DFT results

compound & symmetry & system & method & remark & result & experiment \\
\hline
Se (elemental selenium) & Pmma & +1.5% biaxial strain in the (010) plane & PET-OMat-S (machine-learned potential) & doubtful: it relaxed to a cell whose proportions differ from the given one's by over 8% & strain energy per atom 1.380 meV/atom; direction-averaged in-plane stress σ_ip (positive for tension) 0.418 GPa & - \\
Cl₄Na₂Ni & I4₁/amd & no spin & PBEsol & - & total energy minus that of the run with ferromagnetic starting moments 380.9 meV per Ni atom & - \\
SnMoS4 & P-6m2 & - & PBE+D3(BJ) & - & mean atomic volume 19.4 Å³/atom & - \\
ordered InTe₀.₅Se₀.₅ & - & nanosheet & PBE & without LO-TO splitting & highest optical phonon frequency at Γ 202 cm-1 & - \\
BaCd2P2 & P-3m1 & - & PBE & - & elastic constant C33 90.03 GPa; elastic constant C44 29.52 GPa & - \\
LaP₂Pd₂ & I4/mmm & - & PET-OMat-S (machine-learned potential) & - & mean atomic volume 17.8 Å³/atom & - \\
CuGdO₄Y & Cmcm & on the lattice of LaGdCuO4 & HSE06 & - & maximum atom-resolved spin moment 6.876 μ_B & - \\
La₃Mg & Pm-3m & - & r2SCAN & - & formation energy -0.04 eV atom⁻¹ & - \\
zinc-blende InP & F-43m & +2.4% uniaxial strain along [001] & PET-OMat-S+D3(BJ) (machine-learned potential) & - & lowest optical-branch frequency at the BZ center (negative for an imaginary mode) 292.0 cm-1 & - \\
cubic trisilicon tetranitride & - & - & PBE+D3(BJ) & doubtful: it includes the strain energy of another functional's geometry & energy per atom referenced to the P63/m structure 46.26 meV/atom & - \\
AuAg9In2 & Cmmm & - & optB88-vdW & - & mean atomic volume 18.4 Å³/atom & - \\
Cd₄HfO₈Sn & P2/m & - & PBE & - & cell parameter a 5.611 Å; lattice constant b 3.239 Å; c-axis lattice parameter 10.29 Å; volumetric mass density 7.766 g/cc; avg. NN distance r_NN 2.153 Å; ∠(a, c) of the conventional cell 91.19 ° & - \\
3C-SiC & F-43m & - & LDA & - & hole conductivity effective mass (directional harmonic mean) 0.500 m₀ & hole mass = 0.45 m_e (3C) \\
Ti2SiGe & P2/m & -1.5% biaxial strain in the (001) plane & PBEsol & - & mean atomic volume 14.6 Å³/atom & - \\
YTaO4 & P-4m2 & - & GW (G0W0@PBE) & - & calculated direct band gap 4.121 eV & YTaO4 (C2/c): band gap = 5.0 eV (transmittance) \\
CoNiRu₂Si₈ & P4mm & at 6 GPa & PET-OMat-S (machine-learned potential) & - & mean atomic volume 13.6 Å³/atom & - \\
ZrMo2O8 & - & sheet, +0.5% biaxial strain in its plane & LDA & - & ionization potential (IP) 8.91 eV & - \\
RbVAs2O8 & R-3 & - & PBE+U & - & cell parameter a 5.012 Å; c-axis lattice parameter 27.52 Å & - \\
Pb3Zr2TiO9 & Amm2 & - & PET-MAD-S 1.6 (machine-learned potential) & - & mean atomic volume 13.9 Å³/atom & - \\
GeSi3 & P2/m & -0.5% uniaxial strain along [100] & PBE & doubtful: the gap is so narrow that the bands may be inverted & electron effective mass m* 0.27 m₀ & - \\
B1 zinc monoxide & - & +1% biaxial strain in the (001) plane, other dimensions held & PET-MAD-S 1.6+D3(BJ) (machine-learned potential) & - & lowest optical-branch frequency at the BZ center (negative for an imaginary mode) 235.0 cm-1 & - \\
CaGeHNi & P4/nmm & +0.5% biaxial strain in the (100) plane & PBEsol & - & mean atomic volume 14.8 Å³/atom & unstrained CaGeHNi (P4/nmm): volume = 15.56 Å³/atom (diffraction) \\
BaSrHf2O6 & P4/mmm & +2% biaxial strain in the (001) plane, other dimensions held & HSE06@PBE & - & calculated VBM–CBM gap 5.25 eV & - \\
CNZr₂ & Pnma & - & PBEsol & - & N(E) within ~0.4 eV of E_F 0.341 states/eV per atom; configurational energy (Pm ordering taken as zero) 9.208 meV/atom & - \\
fcc elemental rhodium & - & - & PBE & - & N(E) within ~0.2 eV of E_F 1.376 states/eV per atom; Fermi velocity averaged over the Fermi surface 5.876 10⁵ m/s & - \\
ordered Hg₀.₂₅Zn₀.₇₅S₀.₅Se₀.₅ & P3m1 & - & Stillinger-Weber (force field) & - & elastic constant C44 24.74 GPa; ν_VRH 0.334; longitudinal wave speed c_L in a polycrystal 4.431 km s⁻¹; polycrystalline transverse sound velocity 2.214 km s⁻¹; elastic-constant Debye temperature T_D 261.7 K & - \\
ordered In₀.₇₅Ga₀.₂₅As & Cm & - & PET-OMat-S (machine-learned potential) & - & mean atomic volume 28.1 Å³/atom & - \\
Ag₂Si₂Sr & I4/mmm & at 1 GPa & PBE & - & mean atomic volume 20.3 Å³/atom & Ag2Si2Sr (I4/mmm) at ambient pressure: volume = 20.11 Å³/atom (diffraction) \\
Sc3In2N5 & I4/mmm & - & PBE & - & mean atomic volume 12.2 Å³/atom & - \\
cubic cadmium(II) telluride & - & - & LDA (VWN) & - & calculated VBM–CBM gap 0.32 eV & band gap = 1.51 eV (single crystal, 300 K, optical absorption) \\
TiS₂ (titanium disulphide) & P-3m1 & on the lattice of TiSe2 & LDA & doubtful: the gap is so narrow that the bands may be crossed or inverted & calculated direct band gap 0.392 eV & - \\
ThHg2 & P63/mmc & -2.4% biaxial strain in the (10-10) plane & r2SCAN & without LO-TO splitting & highest optical phonon frequency at Γ 135 cm-1 & - \\